First-principles data

With DFT (r2SCAN), we obtain for Zn₂GeSiAs₄ (No. 121) an average volume per atom of 22 Å3/atom.
Calculations on Nb₂Ru₂CN₂ (No. 44) with hybrid DFT (HSE06) yield an average volume per atom of 11 Å3/atom.
Calculations on Al₇P₂As₃Sb₂ (No. 160) ((101̄0) plane strained biaxially by -1.5%) with PET-MAD-S 1.6 (machine-learned potential) yield an average volume per atom of 24 Å3/atom.
With MS-PBEl, we obtain for RuRh₂In₃ (No. 123) an average volume per atom of 16 Å3/atom.
With r²SCAN+D3(BJ), we obtain for Zr₃STe₃Se₂ (No. 1) an average volume per atom of 28 Å3/atom.
With DFT-LDA, we obtain for RbMg₄P₂As (No. 123) an average volume per atom of 24 Å3/atom.
With DFT (PBEsol), we obtain for BeP (No. 12) an average volume per atom of 15 Å3/atom.
With DFT (PBEsol), we obtain for La₂S₃ (No. 167) an average volume per atom of 29 Å3/atom. When La2S3 (Pnma) is measured, the volume is 25.78 Å³/atom (diffraction).